Calculated properties

When InGaPSb [P3m1] is calculated with HSE, the computed minimum vertical band gap is 0.598 eV. When LiCa2AlSe4 [I-4] is calculated with HSE, the computed minimum vertical band gap is 3.943 eV, the directional harmonic mean hole mass ⟨1/m_h*⟩⁻¹ is 2.171 mₑ, the polycrystalline shear modulus in the Voigt-Reuss-Hill approximation is 9.20 GPa, the Hill Young's modulus E_H is 25.31 GPa, the second-order elastic constant C11 is 49.96 GPa and the second-order elastic constant C12 is 32.41 GPa. When C16H11N3 [P-1] (at 3 GPa) is calculated with r2SCAN+D3(BJ), the computed minimum vertical band gap is 1.680 eV. We ran r2SCAN+rVV10 on BaLaNO [R3m] (-0.8% isotropic strain within the (0001) plane) and found that its computed minimum vertical band gap is 1.112 eV. We ran rev-vdW-DF2 on CaPbF6 (calcium hexafluoroplumbate) [R-3] and found that its computed minimum vertical band gap is 2.715 eV. We ran r2SCAN+rVV10 on C26H10F4S4 [P2_1/c] (at 1 GPa) and found that its computed minimum vertical band gap is 2.183 eV. In the lab, PbS (rocksalt, Fm-3m) shows a smallest direct gap of 0.41 eV (300 K, direct). We ran rev-vdW-DF2 on PbS (lead(II) sulfide) [Cmcm] and found that its computed minimum vertical band gap is 1.060 eV. When C6H16O14 [P-1] is calculated with GW (G₀W₀@HSE06), the computed minimum vertical band gap is 8.834 eV. Experiment gives TaNO (C2/m) a smallest direct gap of 2.59 eV (powder, optical). We ran HSE on gamma-TaNO and found that its computed minimum vertical band gap is 3.620 eV. When ThTlCuSe3 [Cmcm] is calculated with BEEF-vdW, the computed minimum vertical band gap is 1.937 eV. When Ba2YAgO4 [P4/mmm] (at 5 GPa) is calculated with HSEsol, the computed minimum vertical band gap is 3.161 eV. When ZnPbHg4S2Se4 [Cm] is calculated with r2SCAN0, the computed minimum vertical band gap is 2.156 eV. We ran DD-RSH-CAM on Pb2AlNbO6 [Fm-3m] (+2.4% uniaxial strain along [110]) and found that its computed minimum vertical band gap is 4.470 eV. When Ca5MgTe5S [Cm] (-1.5% isotropic strain within the (100) plane) is calculated with vdW-DF-cx, the computed minimum vertical band gap is 2.237 eV. We ran mBJ on YAl2N3 [Amm2] and found that its computed minimum vertical band gap is 2.338 eV. We ran HSEsol on Zn2Si2P3Sb [C2] and found that its computed minimum vertical band gap is 1.457 eV and its directional harmonic mean hole mass ⟨1/m_h*⟩⁻¹ is 0.241 mₑ. When C14H14N4O6 [P-1] (at 4.5 GPa) is calculated with HSE06+D3(BJ), the computed minimum vertical band gap is 3.563 eV. When InAl3SbAs3 [P3m1] (+2% biaxial strain in the (0001) plane) is calculated with AM05, the computed minimum vertical band gap is 0.420 eV. When NaPbCoH6 [F-43m] is calculated with HSE, the computed minimum vertical band gap is 3.030 eV and the directional harmonic mean hole mass ⟨1/m_h*⟩⁻¹ is 0.921 mₑ. When TiSn3S6Se2 [C2] (at 1.5 GPa) is calculated with HSE, the computed minimum vertical band gap is 0.880 eV. When ZnCdO4 [P2_1/c] is calculated with r²SCAN, the computed minimum vertical band gap is 2.471 eV. Experiment gives Cd0.8Zn0.2O (alloy, Fm-3m) an optical gap of 2.52 eV (film, Optical gap). When Cd4ZnO5 [R3m] (at 8 GPa) is calculated with HSE, the computed minimum vertical band gap is 1.014 eV. When Sr2CaBi2 [Cmc2_1] is calculated with HSE, the computed minimum vertical band gap is 0.780 eV and the directional harmonic mean hole mass ⟨1/m_h*⟩⁻¹ is 0.173 mₑ. When Ba3GeSe4 [P4/mmm] is calculated with r²SCAN, the computed minimum vertical band gap is 1.421 eV.